Compound, Space group, Method, Remark, Top optical phonon [cm⁻¹], measured
LaAlSi, P-6m2, LDA, without LO-TO splitting, 423, "LaAlSi (body-centered tetragonal, LaPtGe-type, I41md): highest zone-centre phonon 422 cm⁻¹ (single crystal, 300 K, polarized Raman spectroscopy)"